Formula & Symmetry & Case & measured & Theory & Remark & Result \\
\hline
CdAl8 & I4/mmm & - & - & DFT (PBEsol) & doubtful & density of states within about 0.2 eV of the Fermi level 0.336 states/eV per atom \\
silicon diselenide & P-3m1 & - & - & PBEsol+D3(BJ) & - & hole mass (harmonic mean over directions) 0.357 m_e \\
Cr2Al & I4/mcm & - & Cr2Al (C11, I4/mmm): formation enthalpy = -32.7 kJ/mol & WC & - & formation energy 0.30 eV/atom \\
SiGe4 & R-3m & at 1.5 GPa & - & DFT (PBEsol) & doubtful: the gap is so narrow that the bands may be inverted & electron effective mass 0.04 m_e \\
GaInCr2O8 & P-3m1 & - & - & HSE06 hybrid DFT & - & calculated band gap 2.14 eV \\
Mn3IrRhSe8 & Cm & at p = 4 GPa & - & DFT (PBEsol) & not the ground state & density of states within about 0.4 eV of the Fermi level 0.632 states/eV per atom; spin polarisation near the Fermi level 3.80 %; largest spin moment on one atom 3.099 μB \\
MnC2N2S2 & C2/m & ↑↑↓ spin order & MnC2N2S2 (C2/m): ordered moment = 4.02 μB (for Mn, at 1.5 K, by neutron diffraction, on a powder) & rev-vdW-DF2 & - & largest spin moment on one atom 4.230 μB; energy relative to the parallel start -78.96 meV per Mn atom \\
Ba2Mn2Rh2As3P & C2 & - & - & r2SCAN meta-GGA & - & volume 20.4 Å³/atom \\